First-principles data

CH3CHCH2* → CH3CHCH* + H* on η2-CuAl(001) (Al/Cu-terminated, axis convention b < c < a)
functional: RPBE//rev-vdW-DF2
activation energy from the adsorbed reactant: 1.30 eV
apparent activation barrier, referenced to the gas-phase reactant: 0.73 eV

reaction Ir(MeCp)(chd)(g) + 41/3 O2(g) → Ir(s) + 12 CO2(g) + 25/6 H2(g) + 10/3 H2O(g), chd: 1,3-cyclohexadiene
functional: ωB97M(2) with measured sublimation enthalpies
remark: the same calculation in ωB97M-V missed its lab check
enthalpy of reaction at 298 K: -57.73 eV

ZnInGaO4 (R3m), interstitial Co
functional: r²SCAN with HSE06 band edges
remark: a lower state may be missing; a further charge may be stable
lowest stable defect charge state: 0.00 e

amorphous Ga-Zn-O with Ga:Zn = 1:1, O atom (bonded to 1 Ga and 2 Zn; 3.40 Å from the defect) (the lower in shift of 2 such) at an O vacancy holding one H (charge -1; as H on metal; the missing O was bonded to 1 Ga and 3 Zn; nearest metals Zn at 1.7 Å, Ga at 1.7 Å, Zn at 1.8 Å, Zn at 2.1 Å and Zn at 3.7 Å)
functional: r2SCAN
remark: not checked against measurements; a learned potential made the glass; it may ionize in a larger cell; metals trap two of the electrons; without the cell's charged background, about 0.2 eV higher per unit of positive charge; with the core hole its sign may differ
initial-state chemical shift of the O 1s binding energy from its mean in the defect-free film: -0.66 eV
O 1s binding energy shift in the initial-state approximation, relative to the same atom without the defect: -0.17 eV

2H-AlN, Va_Al–Ga_Al, total spin moment of 3 μB in the 0 charge state and 2 μB in the -1 charge state
functional: r2SCAN
remark: such barriers missed their lab check, and real ones can be far lower
classical h⁺ capture barrier (CCD curve crossing, q_initial = -1): 0.55 eV
Marcus barrier height for hole trapping at the defect with charge -1: 0.51 eV

Si(110) with a full monolayer of atomic H in atop positions, ordered monolayer of the alkene C6H12 (Si-H* + R-CH=CH2 → Si-CH2CH2R*, R = butyl), 4.79 molecules per square nanometre, with 2 in the computational cell
functional: r²SCAN+rVV10 on rev-vdW-DF2 geometries
remark: not checked against measurements
monolayer formation energy per molecule from the uncoated substrate and the vapor (negative values favorable): -1.72 eV

tetragonal (P42/nmc) ZrO2 with Y on 3.12% of the cation sites and H on 1.56% of the anion sites, stress-free, one quasi-random Zr31YO63H cell
functional: r2SCAN
remark: not checked against measurements
tr(ε∞)/3: 5.06

TiN/o-Hf0.5Zr0.5O2/TiN stack in short circuit ((001)-oriented Pca2_1 film, Ti-terminated (111) electrodes), 8 cation planes thick, ordered alloy, rock-salt TiN strained to the film, abrupt single-domain model, polarization relative to cubic fluorite, Pt in place of the metal of the electrode's first plane at the top interface, polarized away from the top interface
functional: PBEsol on r²SCAN+rVV10 geometries
remark: not checked against measurements; an electrode reconstructed; the film became distorted at an interface; the reference film became distorted at an interface
change in the top-interface n-type Schottky barrier height relative to the unmodified interface: 1.52 eV

(100)-(2×1) Si0.5Ge0.5 with one Cl on each dimer atom, etch step (*Si)GeCl3 + H(g) → *Si• + GeHCl3(g) (H• breaking the last Ge-Si back bond, from the Ge side; once the site has reacted with 2 Cl2), one Ge at the site coordinated before the step to Cl at 2.17, 2.17 and 2.17 Å and Si at 2.52 Å, 1.22 nm² simulation cell
functional: HSE06-D3(BJ)//r²SCAN+rVV10
remark: not checked against measurements; includes the strain of a crowded layer; one random arrangement of the alloy
binding energy of the reactant on the surface before reaction (negative if bound): -0.02 eV
lowest reaction energy found among the sites, separated reactants to separated products: -2.74 eV

C-substituted o-Hf0.5Zr0.5O2 (Pca2₁, polar) with C on 1.56% of anion sites and compensating vacancies on 1.56% of O sites, stress-free, one Hf16Zr16CO62 SQS, homogeneous ferroelectric reversal along the tetragonal-mediated path
functional: LDA
remark: the same calculation in r2SCAN+rVV10 missed its lab check; real films switch at far lower fields
Ec,int from the path's maximum slope, forward direction: 9.3 MV/cm
intrinsic coercive field for backward switching, from the steepest slope of the energy path: 8.1 MV/cm

niobium-doped rutile GeO2 (P42/mnm), 6.25% Ge-site substitution, 2.2×10²¹ cm⁻³, non-SOC calculation, ordered array of neutral impurities, host at its undoped r2SCAN lattice constants
functional: LAK on r²SCAN geometries
remark: not checked against measurements
band center of the minority-spin Nb d impurity band in the conduction band relative to E_VBM: 4.73 eV
bottom of the Nb d level in the conduction band in the minority-spin channel, referenced to the valence band maximum: 4.41 eV
top of the minority-spin-channel Nb d band inside the conduction band, referenced to the VBM: 4.99 eV
occupancy f of the Nb-d level in the CB (minority spin): 0.0 %
share on Nb of the minority-spin Nb d level in the conduction band: 70 %

CoTi (Pm-3m)
functional: RPBE on rescaled r²SCAN geometries
remark: run without spin, though r2SCAN and PBEsol would make the crystal ferromagnetic
E_f: -0.35 eV per atom
experiment: formation enthalpy -82.6 kJ/mol (298 K, direct synthesis calorimetry)

bare Cu(111) slab, C atom (in C2H6N; bonded to 3 H and N; one of 4 alike) of the adsorbed product of the step Ti(NMe2)3* → Ti(NMe2)2* + NMe2* (earlier: Ti(NMe2)4 dissociates at its bond to NMe2), surface concentration Γ = 1.14 nm⁻²
functional: RPBE ΔSCF on r²SCAN+rVV10 geometries
remark: its lab check passed, but had no case like this; the product may have lower forms
EB(C 1s) (EF = 0, calibrated to one experimental line): 285.16 eV

Al(CH3CH(CH2)CH3)2 adsorbed on Al/Cu-terminated θ-CuAl2(101)
functional: RPBE//rev-vdW-DF2
remark: the same calculation in rev-vdW-DF2 missed its lab check
formation energy relative to Al(s), CH4(g) and H2(g): 6.27 eV

reaction Al(EtCp)Cl* → Al(EtCp)* + Cl* on Al/Ir-terminated IrAl(110)
functional: harmonic transition-state theory on r²SCAN+rVV10//rev-vdW-DF2
remark: the same calculation in rev-vdW-DF2 missed its lab check on barriers; an adsorbate's ring lies on the surface, and has nearly left its metal
log10(kf/s⁻¹) at 200 °C: -2.1
log10(kf/s⁻¹) at 300 °C: 0.4
log10(kf/s⁻¹) at 400 °C: 2.1

MoSi2 (I4/mmm), Mo_Si–V_Si defect complex
functional: r2SCAN
remark: not checked against measurements; uses lower magnetic states in which it wasn't relaxed
migration volume in the basal plane: 3.1 Å³
in-plane attempt frequency ν* (Vineyard), basal plane: 14 THz
unstable-mode frequency (magnitude) at the saddle point for a jump in the ab plane: 3.3 THz

surface reaction Al(CH3)Cl2_ads → Al(CH3)Cl_ads + Cl_ads on single-crystal Co(0001)
functional: RPBE//rev-vdW-DF2
remark: this method puts whole depositions too far uphill; a bond is so stretched that an adsorbate may be little more than its pieces
energy of reaction with all species adsorbed separately: -0.13 eV

alpha-GaN, Ga_i–Ca_Ga, lowest formation energy configuration for each q
functional: DD-r²SCAN
remark: not checked against measurements
relaxation volume at charge +2, Fermi level at the top of the valence band: 20.9 Å³
relaxation volume ΔV_rel of the +2 charge state, Fermi energy at the conduction band edge: 33.0 Å³
linear strain dependence of the formation energy under in-plane biaxial tension on (001), defect charge +2, Fermi level pinned at the valence band edge: -424 meV/%
dE_f/dε for uniaxial stress ∥ [100] (ε > 0 in tension, q = +2, EF = E_VBM, min. over orientations): -144 meV/%
maximum strain derivative of the defect formation energy over orientations, uniaxial tension along [100], charge state +2, Fermi level at the VBM: -140 meV/%

bare Ta(110) slab, surface Ta atom (bonded to 10 Ta, and to Ru of the adsorbate; 0.1 Å below the adsorbate-free surface's top heavy atom) beside reacted RuO4 (split into ORu (on Ta) and 3 × O (on Ta)), surface concentration Γ = 0.81 nm⁻²
functional: r²SCAN+rVV10
remark: other products may be lower
d_min(Ta–Ta): 2.69 Å
length of the longest tantalum–tantalum bond: 3.49 Å
bond length between surface Ta and adsorbate Ru: 2.36 Å

polar tetragonal (P4mm) BaTiO3(001) slab between the (001) faces of two short-circuited platinum electrodes, 17 cation planes (TiO2 termination), fcc Pt in-plane strained to match the film, abrupt single-domain, top-side terminal cations entirely replaced by Hf, P up with the top interface on its head side
functional: TASK on r²SCAN+rVV10 geometries
remark: not checked against measurements
electric field across the film thickness (negative when opposing the polarisation): 1.0 MV/cm

C (Fd-3m), Pt on C's site, net spin 3 μB at charge -1 and 2 μB at charge -2
functional: HISS
remark: such barriers missed their lab check, and real ones can be far lower
Marcus-theory energy barrier to electron capture, initial charge -1: 0.00 eV

hydroxylated monoclinic HfO2(-111), with 2.3 terminal OH, 2.3 bridging OH and 2.3 H2O per nm², recoil ejection of H from the surface, primary knock-on atom H in the topmost position, 1 H–O bond to the slab, directed along the normal toward vacuum, 1.31 nm² cell, 0 K
functional: r²SCAN molecular dynamics
remark: not checked against measurements; from the kinematics of one elastic head-on hit from behind, so not a sputtering threshold
minimum incident He ion energy to reach the recoil threshold: 9.03 eV
minimum incident Ne ion energy to reach the recoil threshold: 32.0 eV
minimum incident Ar ion energy to reach the recoil threshold: 60.5 eV
minimum incident Kr ion energy to reach the recoil threshold: 124 eV
minimum incident Xe ion energy to reach the recoil threshold: 192 eV
threshold electron energy for knock-on ejection: 2.66 keV

SiCl4(ads) → SiCl3(ads) + Cl(ads) on TaSi2(10-12) (Si termination, Br precoverage 6.5 nm⁻²), 1.53 nm² surface supercell
functional: harmonic transition-state theory on optB88-vdW//rev-vdW-DF2
remark: the same calculation in rev-vdW-DF2 missed its lab check on clean surfaces' barriers; the barrier may be too high, as the path starts above the reactants' lowest state; the layer rearranges into a higher form than its reference, and a lower one may exist; DFT didn't follow the whole path; may be too fast, as any rise to the separated fragments isn't counted
log10(kf/s⁻¹) at 200 °C: -11.7
log10(kf/s⁻¹) at 300 °C: -7.5
log10(kf/s⁻¹) at 400 °C: -4.6
log10 of the reactive uptake coefficient at 300 °C, excluding site blocking by the layer: -19.3

bare Cu2O(111), C atom (in C4H10Ga; bonded to 3 H and C; one of 2 alike) of reacted GaEt3 (split into C4H10Ga (on O) and C2H5CuO (with CuO from the slab, with no bond to the surface)), coverage 0.81 per nm²
functional: PBEsol ΔSCF on r²SCAN+rVV10 geometries
remark: its lab check passed, but had no case like this; another termination may be more stable; the surface is metastable, as it has a lower form; includes a rearrangement of the slab; other products may be lower
C 1s BE (vs. E_vac of the adsorbate-free surface, one-point calibration to experiment): 289.48 eV